Computed values

## AlN (space group Fm-3m), Se_Al, on 1 of 27 sublattice sites
HSE06 results
theoretical widest band gap in the vicinity of the Fermi level: 3.426 eV
theoretical ε(lowest unoccupied) − ε(highest occupied): 0.000 eV
total magnetic moment per cell: 1 μB
largest local magnetic moment (spin contribution): 0.426 μB
expt.: undoped AlN (hexagonal, P63mc): band gap = 6.28 eV (0 K)

## PrTeCl (space group P4/nmm)
HSEsol results
largest local magnetic moment (spin contribution): 1.923 μB

## Ba2Au3Si (space group Pmm2), neutral Si_Au (next to 3 Au), 24-site supercell
r2SCAN results
near-Fermi-level density of states (DOS, window half-width ≈ 0.4 eV): 0.513 states/eV per atom

## HfTi3O8 (space group Immm), neutral Hf-on-Ti antisite (site 1 of 2), 36-atom cell, from the pure elements
PBEsol results
ΔEf: -0.88 eV

## PdGeSe4 (space group P2/m), 2D sheet, layer number N = 1
LDA results
CBM depth below vacuum: 5.25 eV

## Cd5HgS3Se3 (space group Cm)
Stillinger-Weber (force field) results
θD from elastic constants: 267.2 K

## Sr3Nb4O12 (space group Im-3), W_Nb, on 1 of 8 sublattice sites
optB88-vdW results
near-Fermi-level density of states (DOS, window half-width ≈ 0.4 eV): 0.199 states/eV per atom

## Ti4Nb3Pt2 (space group P-3m1)
PET-OMat-S (machine-learned potential) results
enthalpy of formation: -0.48 eV atom⁻¹

## CaY2Ru (space group P4/mmm)
PET-MAD-S 1.6 (machine-learned potential) results
remark: without LO-TO splitting
highest optical phonon frequency at Γ: 185 cm-1

## monoclinic WP2
MN15-L results
remark: doubtful: the average over energy may be far from the value at the Fermi level itself, and can even change the other way
near-Fermi-level density of states (DOS, window half-width ≈ 0.4 eV): 0.297 states/eV per atom

## Fe3S4 (space group C2/m)
r2SCAN results
near-Fermi-level density of states (DOS, window half-width ≈ 0.4 eV): 0.472 states/eV per atom
DOS spin polarization near EF: -0.47 %
largest local magnetic moment (spin contribution): 1.666 μB
expt.: Fe3S4 (Fd-3m): ordered moment = 3 μB (for Fe, 10 K, neutron powder diffraction)

## MoPt5 (space group Cmmm), (100) surface, 7.8 Å film
MACE-MPA-0 (machine-learned potential) results
surface energy σ: 2.07 J/m2

## Nb2Pt2Se3STe4, sheet
PBEsol results
remark: doubtful
work function: 4.43 eV

## Ir5Rh3 (space group Cmmm), neutral V_Rh (next to 8 Ir and 4 Rh), 32-site supercell
r2SCAN results
mean radial displacement of the defect's first coordination shell (positive outward): -0.029 Å
greatest distance moved by any host atom: 0.048 Å

## ordered Cs0.5K0.5C(010) surface (space group Pnma), 11.7-Å-thick slab
HSE06 results
theoretical band gap: 3.39 eV

## Hf2SnSSe5 (space group Cm), 2D sheet, layer number N = 1
r²SCAN+rVV10+SOC results
remark: doubtful: it includes the strain energy of another functional's geometry
enthalpy of formation: -1.10 eV atom⁻¹